[r2SCAN+rVV10] PbF2 (space group Fm-3m) (remark: without LO-TO splitting): highest phonon wavenumber at q = 0 (without LO–TO splitting) = 255 cm-1; vs observed: highest zone-centre phonon 257 cm⁻¹ (300 K, Raman scattering)
[PET-OMat-S (machine-learned potential)] TaW₅N₆ (space group #8) (remark: without LO-TO splitting): highest phonon wavenumber at q = 0 (without LO–TO splitting) = 563 cm-1
[DFT (PBEsol)] hexagonal sodium antimonide, +1.6% biaxial strain in (0001), no Poisson relaxation (remark: without LO-TO splitting): highest phonon wavenumber at q = 0 (without LO–TO splitting) = 196 cm-1
[PET-OMAD-S (machine-learned potential)] Cu3Au-type PdCu₃, biaxial ε∥ = -1%, (111) plane (remark: without LO-TO splitting): highest phonon wavenumber at q = 0 (without LO–TO splitting) = 254 cm-1
[SevenNet-0 (machine-learned potential)] Mg₂OsH₆ (space group #225), biaxial ε∥ = -1%, (111) plane (remark: without LO-TO splitting): highest phonon wavenumber at q = 0 (without LO–TO splitting) = 2549 cm-1
[WC] GaBNP (space group P3m1), at 5 GPa (remark: without LO-TO splitting): highest phonon wavenumber at q = 0 (without LO–TO splitting) = 935 cm-1
[DFT (PBE)] cadmium telluride (CdTe) (space group #225), in the unit cell of MnTe (remark: without LO-TO splitting): highest phonon wavenumber at q = 0 (without LO–TO splitting) = 137 cm-1; vs observed: unstrained CdTe (F-43m): highest zone-centre phonon 141 cm⁻¹ (Raman scattering)
[DFT (PBE)] HgCdSSe (space group Pmm2) (remark: without LO-TO splitting): highest phonon wavenumber at q = 0 (without LO–TO splitting) = 234 cm-1
[MACE-MPA-0 (machine-learned potential)] Sr₂TiNbO₆ (space group #87) (remark: without LO-TO splitting): highest phonon wavenumber at q = 0 (without LO–TO splitting) = 704 cm-1
[DFT (PBEsol)] 2H-silver aluminate (remark: without LO-TO splitting): highest phonon wavenumber at q = 0 (without LO–TO splitting) = 782 cm-1; vs observed: AgAlO2 (3-layer polytype, R-3m): highest zone-centre phonon 711 cm⁻¹ (powder, Raman)
[PET-OMat-S (machine-learned potential)] CoPtGeSi (space group P21) (remark: without LO-TO splitting): highest phonon wavenumber at q = 0 (without LO–TO splitting) = 374 cm-1
[PET-OMAD-S (machine-learned potential)] RbCd2AsTe (space group I-4m2) (remark: without LO-TO splitting): highest phonon wavenumber at q = 0 (without LO–TO splitting) = 188 cm-1
[r2SCAN meta-GGA] CdHgSeTe (space group #160), at 3 GPa (remark: without LO-TO splitting): highest phonon wavenumber at q = 0 (without LO–TO splitting) = 174 cm-1
[r2SCAN meta-GGA] MgBi (space group #187), biaxial ε∥ = -2%, (0001) plane (remark: doubtful: it relaxed to a cell whose proportions differ from the given one's by over 8%; without LO-TO splitting): highest phonon wavenumber at q = 0 (without LO–TO splitting) = 198 cm-1
[DFT (PBEsol)] Rb₃As₅O₉ (space group #157), in the unit cell of Cs₃As₅O₉ (remark: without LO-TO splitting): highest phonon wavenumber at q = 0 (without LO–TO splitting) = 831 cm-1
[DFT-LDA] ordered W₀.₅Mo₀.₅S₂ (space group #187), biaxial ε∥ = -2%, (0001) plane (remark: without LO-TO splitting): highest phonon wavenumber at q = 0 (without LO–TO splitting) = 480 cm-1
[DFT-LDA] GeSi₂ (space group #164), biaxial ε∥ = -2%, (0001) plane (remark: without LO-TO splitting): highest phonon wavenumber at q = 0 (without LO–TO splitting) = 514 cm-1
[r2SCAN meta-GGA] chalcopyrite zinc tin arsenide (space group #122) (remark: without LO-TO splitting): highest phonon wavenumber at q = 0 (without LO–TO splitting) = 237 cm-1
[MACE-MPA-0 (machine-learned potential)] ZrHfN2 (space group P4/mmm) (remark: without LO-TO splitting): highest phonon wavenumber at q = 0 (without LO–TO splitting) = 455 cm-1
[DFT (PBE)] NaLiHg (space group #187), in the unit cell of NaAuHg (remark: without LO-TO splitting): highest phonon wavenumber at q = 0 (without LO–TO splitting) = 272 cm-1
[DFT-LDA] marcasite-type ruthenium diphosphide, uniaxial strain ∥ [100]: +3% (remark: without LO-TO splitting): highest phonon wavenumber at q = 0 (without LO–TO splitting) = 505 cm-1
[CHGNet 0.3.0 (machine-learned potential)] ordered Si₀.₅Ge₀.₅ (space group #11), biaxial ε∥ = +1.2%, (001) plane (remark: without LO-TO splitting): highest phonon wavenumber at q = 0 (without LO–TO splitting) = 346 cm-1; vs observed: Si0.5Ge0.5 (diamond-type random alloy, Fd-3m): highest zone-centre phonon 490 cm⁻¹ (film, 300 K, Raman scattering)
[DFT (PBEsol)] TiAl2 (space group Fm-3m), on the lattice of PtAl2 (remark: without LO-TO splitting): highest phonon wavenumber at q = 0 (without LO–TO splitting) = 387 cm-1
[MACE-MPA-0 (machine-learned potential)] ordered Si₀.₅Sn₀.₅ (space group #15), biaxial ε∥ = +0.5%, (001) plane (remark: without LO-TO splitting): highest phonon wavenumber at q = 0 (without LO–TO splitting) = 383 cm-1
[MACE-MPA-0 (machine-learned potential)] Pb₂HfTiO₆ (space group #160) (remark: without LO-TO splitting): highest phonon wavenumber at q = 0 (without LO–TO splitting) = 766 cm-1
[PET-OMat-S (machine-learned potential)] ZrMoN₂ (space group #187) (remark: without LO-TO splitting): highest phonon wavenumber at q = 0 (without LO–TO splitting) = 579 cm-1
[DFT (PBE)] rock-salt tantalum carbide (space group #225) (remark: without LO-TO splitting): highest phonon wavenumber at q = 0 (without LO–TO splitting) = 540 cm-1
[DFT (PBEsol)] langasite-type Sr₃Al₃Si₂TaO₁₄ (remark: without LO-TO splitting): highest phonon wavenumber at q = 0 (without LO–TO splitting) = 976 cm-1
[SCC-DFTB (tight binding)] hexagonal diamond silicon (space group #194) (remark: without LO-TO splitting): highest phonon wavenumber at q = 0 (without LO–TO splitting) = 508 cm-1; vs observed: highest zone-centre phonon 516 cm⁻¹ (4-layer polytype, powder, Raman at room temperature)
[PET-OMat-S (machine-learned potential)] ordered In₀.₅Ga₀.₅Te, two-dimensional (2D) nanosheet (remark: without LO-TO splitting): highest phonon wavenumber at q = 0 (without LO–TO splitting) = 231 cm-1
[MACE-MPA-0 (machine-learned potential)] ordered Hf₀.₄Zr₀.₆O₂ (space group #139) (remark: without LO-TO splitting): highest phonon wavenumber at q = 0 (without LO–TO splitting) = 690 cm-1
[r2SCAN+D3(BJ)-ATM] gamma-indium monoselenide (space group #160) (remark: without LO-TO splitting): highest phonon wavenumber at q = 0 (without LO–TO splitting) = 228 cm-1; vs observed: highest zone-centre phonon 225 cm⁻¹ (γ (3R), single crystal, A1 nonpolar mode, Raman scattering)